Simulation summary

| Formula | Symmetry | System | Functional | Remark | Result | experiment |
|---|---|---|---|---|---|---|
| TiSi3Ge4 | P-43m | - | GGA-PBEsol | - | shear modulus (Hill average) 19.78 GPa; Young's modulus (Hill average) 54.45 GPa; elastic constant C11 97.52 GPa; elastic constant C12 61.55 GPa; elastic constant C44 21.07 GPa | - |
| orthorhombic Ag3PS4 | Pmn2_1 | biaxially strained by +1.2% in the (001) plane | r²SCAN | - | lattice constant a 7.709 Å; lattice constant b 7.016 Å; lattice constant c 6.361 Å; density 4.660 g/cm³; mean distance to the nearest neighbour 2.234 Å; shortest distance from P to its first shell of neighbours 2.045 Å | Ag3PS4 (Pmn21): a = 7.638, b = 6.853, c = 6.498 Å (single crystal, 296 K, single-crystal XRD, on the paper's own axes) |
| Zr6CN3 | R3 | +2.25% uniaxial strain along [0001] | r²SCAN | - | density of states within about 0.2 eV of the Fermi level 0.602 states/eV per atom | - |
| CoCl2 | - | 2D sheet | HSE | - | calculated band gap 3.69 eV | - |
| orthorhombic AlB5N6 | Amm2 | - | rev-vdW-DF2 | - | electron effective mass 0.64 electron masses | - |
| monoclinic K2Fe2ZnO4 | C2/c | - | PBE+U | - | largest spin moment on one atom 3.650 μB | - |
| Sb2STe2 | - | 2D sheet | r²SCAN+D3(BJ) | doubtful | electron affinity 3.98 eV | - |
| wurtzite CdSe | P6_3mc | - | GGA-PBEsol | - | shear modulus (Hill average) 15.22 GPa; Young's modulus (Hill average) 41.63 GPa; elastic constant C11 73.93 GPa; elastic constant C12 44.91 GPa; elastic constant C13 37.88 GPa | shear modulus = 15.3 GPa, Young's modulus = 42 GPa, C11 = 74 GPa (hexagonal, class 6mm), C12 = 45.2 GPa, C13 = 39.3 GPa (hexagonal, single crystal, constant electric field) |
| tetragonal Sr2MgWO6 | I4/m | biaxially strained by +2% in the (001) plane | GGA-PBE | - | strain normal to the (001) plane -1.408 % | - |
| Hf2TaNbC4 | C2/m | -0.5% biaxial strain in the (001) plane | PET-OMat-S (machine-learned potential) | - | energy relative to the unstrained cell 1.102 meV/atom; mean in-plane stress, positive in tension -2.986 GPa | - |
| Ge2Si | C2/m | +1% biaxial strain in the (010) plane, other dimensions held | Tersoff (force field) | - | energy relative to the unstrained cell 2.747 meV/atom; mean in-plane stress, positive in tension 1.970 GPa | - |
| monoclinic TiMoCN | Cm | biaxially strained by -2.4% in the (001) plane | LDA | - | density of states within about 0.4 eV of the Fermi level 0.361 states/eV per atom; energy relative to the unstrained cell 23.16 meV/atom; mean in-plane stress, positive in tension -15.25 GPa | - |